First-principles data

According to DFT (r2SCAN), Ti<sub>3</sub>FeAs<sub>2</sub> (titanium iron arsenide) (No. 11) has a bulk modulus of 148 GPa.

According to DFT (r2SCAN), Sr<sub>4</sub>PbO<sub>6</sub> (strontium lead oxide) (No. 167) has a volume of 16.1 A^3/atom.

Experiment gives Rh3Ti (Pm-3m) a volume of 13.96 Å³/atom (diffraction). According to DFT (r2SCAN), L12 Rh<sub>3</sub>Ti has a volume of 13.9 A^3/atom.

At the DFT (r2SCAN) level, ScTi<sub>4</sub>N<sub>5</sub> (scandium titanium nitride) (No. 71) shows a D<sub>calc</sub> of 5.19 g cm⁻³, an E<sub>compound</sub> − E<sub>competing</sub> phases of 13 meV atom⁻¹, a cohesive energy per atom of 6.65 eV atom⁻¹ and a total DOS at the Fermi energy of 0.37 per eV per atom.

According to DFT (r2SCAN), the (20-1) surface plane of BiInS<sub>2</sub> (bismuth indium sulfide) (No. 11) has a surface energy γ of 0.37 J/m^2.

At the DFT (r2SCAN) level, Al<sub>4</sub>CO<sub>4</sub>(021) (No. 36) (remark: may be polar) shows a surface energy γ of 1.90 J/m^2.

According to DFT (r2SCAN), Mn<sub>3</sub>N (manganese nitride) (No. 182) has a largest atom-resolved magnetic moment of 3.11 μ_B, a magnetization of 0.00 T, an absolute DOS spin polarization at E<sub>F</sub> of 0.00 % and a ferromagnetic stabilization energy relative to the lowest competing magnetic order of -100 meV per magnetic atom.

At the r2SCAN+rVV10 level, C<sub>5</sub>H<sub>10</sub>N<sub>2</sub>F<sub>2</sub> (No. 15) shows a theoretical energy band gap of 5.67 eV.

At the DFT (r2SCAN) level, the (111) surface of LaPdAu (Cmcm) shows a WF of 3.23 eV.

At the DFT (r2SCAN) level, Al<sub>2</sub>PSb(110) (No. 122) shows a VBM depth below vacuum of 5.48 eV.

At the DFT (r2SCAN) level, the (10-10) surface plane of Ti<sub>6</sub>Ga<sub>2</sub>N (titanium gallium nitride) (No. 164) shows a WF of 4.24 eV.

At the DFT (r2SCAN) level, intermetallic Zr<sub>5</sub>AgSn<sub>3</sub>(11-22) (No. 193) shows a surface energy γ of 1.52 J/m^2.

According to DFT (r2SCAN), Pd3Bi2S2 (I213) has a D<sub>calc</sub> of 9.02 g cm⁻³, an E<sub>compound</sub> − E<sub>competing</sub> phases of -2 meV atom⁻¹, a cohesive energy per atom of 3.64 eV atom⁻¹ and a total DOS at the Fermi energy of 0.22 per eV per atom.

When CaTi2O4 (Cmcm) is measured, the volume is 10.87 Å³/atom (diffraction). According to DFT (r2SCAN), CaTi2O4 (Cmcm) has a volume of 10.7 A^3/atom.

At the DFT (r2SCAN) level, intermetallic PdHg<sub>4</sub> (No. 229) shows a volume of 24.8 A^3/atom.

According to DFT (r2SCAN), Ca<sub>4</sub>PtO<sub>6</sub> (calcium platinum oxide) (No. 167) has a formation energy of -2.58 eV atom⁻¹.

According to DFT (r2SCAN), intermetallic Fe<sub>3</sub>Co<sub>4</sub>(107) (No. 139) has a WF of 4.90 eV.

Experimentally, PtSn (P63/mmc) has a formation enthalpy of -117 kJ/mol (give or take 0.022, at 298 K, by direct calorimetry). At the the RPA on formation and cohesion (on r2SCAN's orbitals) level, NiAs-type PtSn (No. 194) (remark: from white Sn) shows a ΔE<sub>f</sub>^RPA of -0.656 eV atom⁻¹.

According to PBEsol+DMFT at 600 K with a fixed double counting, paramagnetic, intermetallic Mn<sub>2</sub>Fe (No. 139) has a paramagnetic DMFT band gap of 0.0 eV, a maximum DMFT instantaneous local moment √⟨m_z²⟩ of 3.32 μ_B and a largest long-lived local moment along one axis in paramagnetic DMFT of 2.99 μ_B.

At the DFT (r2SCAN) level, CaBeAs<sub>2</sub> (calcium beryllium arsenide) (No. 42) shows a total magnetic moment per atom of 0.00 μB/atom.

At the DFT (r2SCAN) level, Ca<sub>2</sub>Hf<sub>3</sub>O<sub>8</sub> (calcium hafnium oxide) (No. 12) shows a D<sub>calc</sub> of 6.75 g cm⁻³, an E<sub>compound</sub> − E<sub>competing</sub> phases of 62 meV atom⁻¹ and a cohesive energy per atom of 7.16 eV atom⁻¹.

At the DFT (r2SCAN) level, As<sub>2</sub>Na<sub>8</sub>Te (No. 71) shows a total magnetic moment per atom of 0.00 μB/atom.

According to DFT (r2SCAN), Hf<sub>3</sub>ZrN (hafnium zirconium nitride) (No. 12) has a formation energy of -0.84 eV atom⁻¹.

According to DFT (r2SCAN), Ti2Fe3Pt3 (Pmmm) has a formation energy of -0.59 eV atom⁻¹.